## wurtzite GaP in P6₃mc, no. 186
PBEsol results
lattice parameter along the a axis: 3.831 angstrom
cell parameter along the c axis: 6.315 angstrom
ρ_calc: 4.167 g/cm^3
average nearest-neighbor distance: 2.351 angstrom
shortest interatomic distance: 2.351 angstrom
measured: GaP (F-43m): density 4.13 g/cm³ (theoretical density); GaP (P63mc): a = 3.839, c = 6.34 Å (nanostructure, powder X-ray diffraction)

## ordered InSe₀.₅S₀.₅ in P3m1, no. 156, free-standing 2D crystal, 4 monolayers
HSE06 results
calculated minimum direct band gap: 1.608 eV

## TaAs (tantalum arsenide) in I4₁md, no. 109, (100) surface, film thickness 5.2 Å
r²SCAN results
calculated band gap: 0.00 eV

## GaAlNAs in P3m1, (11-20) surface, 3.6 Å film
PBE results
surface energy per unit area: 0.07 J/m^2

## ordered InP₀.₆Sb₀.₄ in R3m, no. 160, (112̄0) surface, film thickness 8.7 Å
PBEsol results
valence band maximum below the vacuum level: 4.92 eV

## NbZn₃ intermetallic, (111) thin film, ~9 Å thick, outermost Zn replaced by Ag
LDA results
WF: 4.61 eV

## MoTe₄Br in P1̄, no. 2, free-standing 2D crystal, 1L nanosheet
vdW-DF-cx results
valence band maximum below the vacuum level: 5.23 eV

## cerussite (PbCO3) in Pnma, (001) surface, 4.3 Å film
HSE06@PBE results
electron affinity: 2.12 eV

## Ag in R-3m, (0001) surface, 14.6 Å film
r²SCAN results
WF: 4.38 eV
measured: Ag (fcc, Fm-3m): work function 4.26 eV

## TiNbRu₂ intermetallic in P4/mmm, no. 123
PBEsol results
average volume per atom: 14.8 Å^3/atom

## MgSiO3 in R3c, (11-20) surface, 9.8 Å film
PET-OMat-S (machine-learned potential) results
surface energy per unit area: 1.00 J/m^2

## ordered PtSe₁.₅Te₀.₅, neutral Te on the Pt site (next to 6 Se) in a sheet, relative to the pure elements, supercell of 24 atoms
PBEsol results
defect formation enthalpy ΔH_f: 1.45 eV